C7H10O5 in P1, at 4 GPa
functional: r2SCAN+D3(BJ)
calculated Eg: 5.09 eV

ordered In0.125Ga0.875Te0.375Se0.625 in P3m1, no. 156
functional: mTASK
calculated Eg: 1.31 eV

A15 Ti3Ir, +1.5% axial strain in the [110] direction
functional: HSE06 hybrid DFT
calculated Eg: 0.00 eV
lab value: unstrained Ti3Ir (A15, Pm-3n): band gap = 0 eV (a metal, no gap)

VMn3Se6 in R-3, no. 148, biaxial ε∥ = +0.8%, (0001) plane
functional: SevenNet-0 (machine-learned potential)
strain energy per atom: 0.703 meV atom⁻¹
mean in-plane stress σ∥ (positive = tensile): 0.672 GPa

Pt2Pd8MgInGe2 in I4/mmm, +2.4% biaxial strain in the (001) plane
functional: DFT (PBEsol)
DOS within ~0.4 eV of EF: 0.615 states/eV per atom
strain energy per atom: 8.020 meV atom⁻¹
mean in-plane stress σ∥ (positive = tensile): 3.545 GPa

Pd3Ta2S8 in P-3m1, no. 164
functional: r2SCAN+SOC
remark: doubtful: it includes the strain energy of another functional's geometry
heat of formation: -0.75 eV/atom

cadmium metaborate in I4/m, no. 87
functional: GW (G0W0@r2SCAN)
calculated lowest direct band-gap energy E_dir: 5.931 eV

W2VSe4Te2 in P3m1, no. 156
functional: vdW-DF-C09
calculated Eg: 0.00 eV

C10H14O4Pt in P-1, no. 2
functional: HSE06+D3(BJ)
remark: doubtful
electron effective mass m*: 2.59 m0

CsCdIrCl6 in P312, no. 149
functional: SevenNet-l3i5+D3(BJ) (machine-learned potential)
elastic stiffness coefficient c11: 34.88 GPa
elastic stiffness coefficient c12: 21.96 GPa
elastic stiffness coefficient c13: 15.09 GPa
elastic stiffness coefficient c33: 21.52 GPa
elastic stiffness coefficient c44: 4.27 GPa

Cu2CdSiS4 in Pmn21, -0.75% biaxial strain in the (010) plane
functional: DFT (PBEsol)
calculated Eg: 1.11 eV
lab value: unstrained Cu2CdSiS4 (Pmn21): band gap = 2.52 eV (powder, UV/Vis/NIR diffuse reflectance)

PbZnSSe in P2/m
functional: OFR2
DOS within ~0.2 eV of EF: 0.199 states/eV per atom

Mg2Sb2O7 in P-1, no. 2
functional: r2SCAN meta-GGA
remark: doubtful
electron effective mass m*: 0.36 m0

Al4NP2Sb in Amm2
functional: HSE06 hybrid DFT
calculated Eg: 0.00 eV

Ti4FeAl5 in P4/mmm, no. 123
functional: DFT (PBEsol)
volume per atom: 14.9 Å³ per atom

V2Mo5 in C2/m
functional: OFR2
heat of formation: -0.11 eV/atom

C2H6Cl5SeTa in Cmc21, +1% biaxial strain in the (001) plane
functional: r2SCAN+D3(BJ)
hole effective mass (harmonic mean over directions): 4.434 m0
strain energy per atom: 0.215 meV atom⁻¹
mean in-plane stress σ∥ (positive = tensile): 0.176 GPa

Co3Ru2Si5 in C2/m, no. 12
functional: DFT (PBEsol)
volume per atom: 11.5 Å³ per atom

Bi2OS2 in P4/nmm, at 8 GPa
functional: HSE06+D3
volume per atom: 19.5 Å³ per atom

Cs2RbMnO4 in Imm2, no. 44, all spins aligned parallel
functional: HSE06 hybrid DFT
net magnetic moment μ: 0.25 μB/atom

NbZr2Se3Te2S in Cm
functional: DFT-LDA
DOS within ~0.2 eV of EF: 0.447 states/eV per atom

LuC2 in C2/m
functional: r2SCAN meta-GGA
K0: 130 GPa

YPo in P63/mmc
functional: DFT (PBEsol)
remark: doubtful
average vF: 3.990 10⁵ m/s

C5H12N2S in P2_1/c, no. 14, 0.5 GPa
functional: r2SCAN+D3(BJ)
length of lattice vector a: 8.785 angstrom
cell length b: 9.635 angstrom
theoretical density: 1.311 g/cc
average nearest-neighbor distance: 1.120 angstrom
d_min(N–first shell): 1.021 angstrom
distance from N to its farthest first-shell neighbor: 1.022 angstrom

ordered SnS0.8Se1.2 in P3m1, no. 156
functional: rev-vdW-DF2
calculated Eg: 0.38 eV
lab value: SnS0.8Se1.2 (alloy, P-3m1): optical gap = 1.53 eV (300 K, piezoreflectance)

Sr2CoGe in R3m, no. 160, uniaxially strained by +2% along [0001], zero transverse strain
functional: r2SCAN meta-GGA
DOS within ~0.2 eV of EF: 0.992 states/eV per atom
strain energy per atom: 1.572 meV atom⁻¹
uniaxial stress σ (positive in tension): 0.809 GPa

TaPd2In in P4/mmm
functional: HSE06 hybrid DFT
minimum optical phonon frequency ω_min at the Γ point (imaginary modes negative): 71.94 1/cm

ordered Mg0.5Hg0.25Zn0.25Te in Pm, no. 6
functional: DFT (PBEsol)
heat of formation: -0.53 eV/atom

C10H10Br6IN2P in C2/m, no. 12, 2 GPa
functional: HSE06+D3
length of lattice vector a: 13.38 angstrom
cell length b: 6.714 angstrom
unit-cell parameter c: 9.735 angstrom
theoretical density: 3.046 g/cc
average nearest-neighbor distance: 1.426 angstrom
d_min(Br–first shell): 2.317 angstrom

VWGe in P4/nmm, no. 129
functional: mBEEF
DOS within ~0.2 eV of EF: 0.737 states/eV per atom

LaFe2Sn in P6_3/mmc, no. 194
functional: DFT (PBEsol)
remark: without LO-TO splitting
highest-frequency Γ mode without LO–TO splitting: 267 1/cm

delta-Pd2Al3, uniaxially strained by +2% along [1-100], zero transverse strain
functional: rSCAN
calculated Eg: 0.00 eV